Computed values

| Crystal | Symmetry | System | Functional | Remark | Result | experiment |
|---|---|---|---|---|---|---|
| tetragonal HfPdCu intermetallic | I4mm | - | HSE06 hybrid DFT | - | bulk modulus K 155 GPa | - |
| monoclinic C12H12S4 | P21/c | under an applied pressure of 1 GPa | TASK | - | calculated E_gap 1.8 eV | - |
| orthorhombic barium calcium oxide BaCa3O4 | Cmmm | - | HSE06 hybrid DFT | - | crystallographic density Dx 4.249 g/cm3; average nearest-neighbour interatomic distance 2.455 Å; length of lattice vector a 7.110 Å; lattice parameter b 10.02 Å; cell length c 3.527 Å; mean bond length between the O site and its 6 nearest neighbours 2.506 Å | - |
| tetragonal MgPd5Cd2 intermetallic | I4/mmm | - | MS1 | - | formation energy from the elements -0.4 eV/atom | - |
| rock-salt HgS | Fm-3m | - | r2SCAN meta-GGA | - | crystallographic density Dx 9.129 g/cm3; average nearest-neighbour interatomic distance 2.766 Å; length of lattice vector a 5.532 Å; shortest interatomic distance involving Hg 2.766 Å | HgS (cinnabar, P3121): density = 8.18 g/cm³ (298 K, approximate) |
| tetragonal TaAgCu intermetallic | P4/nmm | -1.5% uniaxial strain parallel to [100] | PET-OMat-S (machine-learned potential) | - | E_strain 1.530 meV/atom; uniaxial stress (+ tensile, − compressive) -2.062 GPa | - |
| Mg2HfZrRh2Ga2 | P-4m2 | - | HSE06 hybrid DFT | - | calculated E_gap 0.0 eV | - |
| tetragonal MnNi2Mg3 intermetallic | P4/mmm | - | HSE06 hybrid DFT | not the ground state; doubtful: it relaxed to a cell whose proportions differ from the given one's by over 8% | cell volume per atom 16 Å^3/atom | - |
| orthorhombic WCuAl intermetallic | Imma | - | r2SCAN meta-GGA | doubtful: two programs disagree under PBEsol | electronic DOS in a window of about ±0.2 eV centered on the Fermi energy 0.297 states/eV per atom | - |
| orthorhombic Co4 Ge1 Si1 Y2 | Amm2 | ↑↓↑↓ spin stacking of (110) planes | DFT (PBEsol) | - | calculated E_gap 0.0 eV | - |
| orthorhombic Ti5Ga intermetallic | Cmmm | - | HSE06 hybrid DFT | - | bulk modulus K 125 GPa | - |
| tetragonal As1 B4 P3 | I-42m | -1% uniaxial strain parallel to [001] | DFT (PBEsol) | - | cell volume per atom 12 Å^3/atom | - |
| Pt10AlGaAs2 | I4/mmm | - | HSE06 hybrid DFT | - | elastic stiffness c33 306.2 GPa; elastic stiffness c44 85.49 GPa; Poisson's ratio (Hill) 0.345; isotropic aggregate VP 4.435 km s⁻¹; isotropic aggregate VS 2.159 km s⁻¹; θD from elastic constants 289.4 K | - |
| trigonal Pb3 Se1 Te5 Zn3 | P3m1 | - | PET-MAD-S 1.6 (machine-learned potential) | - | cell volume per atom 35 Å^3/atom | - |
| monoclinic sodium indium arsenide NaInAs | C2/m | +1% equibiaxial strain in (001) | HSE06 hybrid DFT | - | calculated E_gap 0.0 eV | - |
| trigonal Cr1 Cs1 O6 Te1 | P312 | under an applied pressure of 5 GPa | PBEsol0 | - | magnetic moment per atom 0.1 μB/atom | - |
| orthorhombic C1 S2 | Pnma | - | HSE06+D3(BJ) | doubtful | electron effective mass m* 1.39 m0 | - |
| tetragonal NbW8 intermetallic | I4/mmm | - | OFR2 | - | electronic DOS in a window of about ±0.2 eV centered on the Fermi energy 0.413 states/eV per atom | - |
| cubic EuMg5 intermetallic | F-43m | - | MACE-MPA-0 (machine-learned potential) | - | formation energy from the elements 0.0 eV/atom | - |
| orthorhombic C2 Cl2 F1 N1 S1 | P212121 | +2.4% equibiaxial strain in (001) | r²SCAN+D3(BJ) | - | E_strain 0.822 meV/atom; mean in-plane stress σ∥ (positive = tensile) 0.265 GPa | - |
| cubic TaCo intermetallic | Pm-3m | -2% equibiaxial strain in (001) | EAM (force field) | not the ground state | E_strain -2.580 meV/atom; mean in-plane stress σ∥ (positive = tensile) 1.396 GPa | - |
| orthorhombic Al1 Ga2 N2 P1 | Imm2 | +1% equibiaxial strain in (010) | GAM | - | calculated E_gap 0.7 eV | - |
| Ag2MgSiO4 | I-4 | - | DFT (PBEsol) | - | onset energy of strong light absorption (abs. coeff. 10/μm) 3.938 eV; optical reflectivity at a wavelength of 589 nm 12.73 %; n(589 nm) 2.093; k at 589 nm 0.163; n(193 nm) 2.189; k at 193 nm 0.895 | - |
| C54 TiSi2 | - | - | r2SCAN meta-GGA | - | length of lattice vector a 4.784 Å; lattice parameter b 8.238 Å; cell length c 8.518 Å; crystallographic density Dx 4.117 g/cm3; average nearest-neighbour interatomic distance 2.528 Å; smallest first-neighbour distance of titanium 2.547 Å | a = 4.8, b = 8.27, c = 8.55 Å (quoted from Rosenkranz and Frommeyer, on the paper's own axes), density = 4.08 g/cm³ (X-ray density, X-ray diffraction) |